Calculated properties

- AlAuMg2Te4 in I-42m, no. 121, on the lattice of Mg2AgAlTe4: DFT-r2SCAN shear modulus (VRH average) 16.35 GPa, Hill Young's modulus EH 43.49 GPa, C11 57.02 GPa, C12 35.64 GPa, C13 35.72 GPa
- C3H9ClSn in P2_1/m, no. 11: r²SCAN+D3(BJ) calculated bandgap 5.19 eV
- AgBaCl6 in R-3m, no. 166: PET-MAD-S 1.6 (machine-learned potential) bulk modulus K 29 GPa
- antiperovskite InLa3O: MACE-MPA-0 (machine-learned potential) (remark: without LO-TO splitting) highest Γ-point phonon frequency 243 cm^-1
- Cd2PbSe2Te in Immm, no. 71: TM (remark: doubtful: it includes the strain energy of another functional's geometry) ΔEf -0.42 eV atom⁻¹
- BiPtMgLi in F-43m, no. 216, on the lattice of LiMgPtSb: MACE-MPA-0 (machine-learned potential) shear modulus (VRH average) 18.60 GPa, Hill Young's modulus EH 52.53 GPa, C11 106.1 GPa, C12 96.07 GPa, C44 40.99 GPa, ν (Hill average) 0.412
- 1T-PtS2 in P-3m1, +1% biaxial strain in the (10-10) plane: LMBJ (remark: doubtful) average electron effective mass 0.40 m₀
- BTe3O3F15 in P6_3/m, no. 176, -1.5% biaxial strain in the (0001) plane: HSE06+D3 cell volume per atom 14.5 A^3/atom [experimental value: unstrained BTe3O3F15 (P63/m): volume = 15.40 Å³/atom (diffraction)]
- Ag4Nb in C2/m, no. 12: PET-OMat-S (machine-learned potential) ΔEf 0.28 eV atom⁻¹
- Mo2TiHfSi8 in P2, no. 3: rev-vdW-DF2 ΔEf -0.40 eV atom⁻¹
- Lu2MgO4 in Cmce, no. 64: AM05 average electron effective mass 0.35 m₀
- VTiCSi in P-3m1, no. 164: DFT-PBEsol bulk modulus K 197 GPa
- Zn2Au2LaCd in P-3m1, no. 164, +2.25% uniaxial strain along [11-20], other dimensions held: DFT-r2SCAN mean nearest-neighbour distance 2.779 Å, distance from lanthanum to the closest atom in its first coordination shell 3.256 Å, maximum first-shell La–neighbour separation r_max 3.538 Å
- Fe4CoPdAu2 in I4/mmm: DFT-PBEsol ΔEf 0.11 eV atom⁻¹
- MgYAg2 in P63/mmc: DFT-PBEsol N(E) within ~0.2 eV of EF 0.720 states/eV per atom
- tetragonal CuSrO2, at 8 GPa: optB88-vdW N(E) within ~0.2 eV of EF 0.179 states/eV per atom, avg. Fermi velocity vF 6.706 10⁵ m/s
- HgCsN3O6 in R3, no. 146: HSEsol calculated minimum vertical band gap 3.449 eV
- CrW2V5 in I4/mmm, no. 139, at 3 GPa: DFT-r2SCAN N(E) within ~0.2 eV of EF 1.078 states/eV per atom
- Nb2CoZn in P4/mmm: DFT-HSE06 (remark: without LO-TO splitting) highest Γ-point phonon frequency 252 cm^-1
- AgAlO2 in P63/mmc, +4.5% shear strain between [0001] and [11-20]: SOGGA11 strain energy 0.731 meV/atom, shearing stress (τ) 0.457 GPa
- MoP2 in Cmc2_1, no. 36, at 12 GPa: DFT (LDA) cell volume per atom 13.5 A^3/atom
- Cs2KTbCl6 in P4/mmm, P4/mmm order with 67% unlike pairs: PBEsol+SOC maximum local spin moment 5.711 μB, maximum on-site orbital magnetic moment (absolute value) 1.314 μB, energy relative to the ordered Fm-3m structure 48.50 meV/atom
- Al5Co3Ti in Imm2, no. 44: DFT-r2SCAN crystallographic density Dx 4.468 g/cm^3, mean nearest-neighbour distance 2.376 Å, unit cell dimension a 4.126 Å, lattice parameter b 11.05 Å, unit cell dimension c 5.862 Å, mean bond length between the Co site and its 8 nearest neighbours 2.449 Å
- Al5CoRh4 in P4/mmm, no. 123: SevenNet-0 (machine-learned potential) cell volume per atom 13.2 A^3/atom